{"compound": "trigonal MgZnO₂", "space_group": "P3m1, trigonal", "method": "PBE+D3(BJ)", "calculated energy band gap [eV]": 1.81, "expt.": "MgZnO2 (alloy, P63mc): band gap = 4.5 eV (film)"}
{"compound": "cubic Hg₄TeO₇", "space_group": "F-43m, cubic", "method": "SevenNet-l3i5 (machine-learned potential)", "minimum optical phonon frequency ω_min at the Γ point (imaginary modes negative) [cm^-1]": -48.76}